At the r2SCAN level, PNbC2 (space group P63mc) (remark: doubtful: it includes the strain energy of another functional's geometry) shows an energy of formation of 0.31 eV/atom.

At the r2SCAN level, C6Ta4TiW (space group #12) ((100)-plane biaxial strain: +2.4%, cell clamped out of plane) shows a theoretical band gap of 0.00 eV.

At the LDA level, SSeSn2 (space group #31) ((010)-plane biaxial strain: +2%, cell clamped out of plane) shows an energy relative to the unstrained cell of 6.072 meV/atom and a mean in-plane stress, positive in tension of 1.870 GPa.

According to PBE+D3(BJ), Mo4S5Se3 (space group #6) has a volume of 18.2 Å³/atom.

According to PBE+D3(BJ), Mo3Se8W (space group #187) has a lowest optical phonon at the zone centre (negative if imaginary) of 19.58 cm⁻¹, a mean electronic relative permittivity of 14.02 and a long-wavelength refractive index (mean over directions) of 3.744.

At the PBE+U level, Bi2O9V4 (space group #55) shows an energy of formation of -2.20 eV/atom.

At the PBEsol level, yttrium tantalate (YTaO4) (space group #4) (ε_biax = +1% in the (001) plane) shows a hole mass (harmonic mean over directions) of 2.071 m_e, an energy relative to the unstrained cell of 2.423 meV/atom and a mean in-plane stress, positive in tension of 3.525 GPa.

At the revPBE level, CHfN2Zr2 (space group #44) shows a theoretical band gap of 0.00 eV.

According to HSE06@PBE, Be3ZnO4 (space group Amm2) (+0.75% uniaxial strain along [010]) has a theoretical smallest direct gap of 5.440 eV.

At the PBE+rVV10L level, zinc metagermanate ilmenite shows a theoretical band gap of 2.02 eV.

At the PBE level, AlBrCsF2 (space group #44) shows an energy of formation of -2.39 eV/atom.

In experiments on unstrained ZnS (16-layer polytype, P63mc), the volume is 19.78 Å³/atom (diffraction). According to PET-MAD-S 1.6 (machine-learned potential), zinc sulfide (ZnS) (space group #186) (ε_biax = +0.8% in the (0001) plane) has a volume of 19.8 Å³/atom.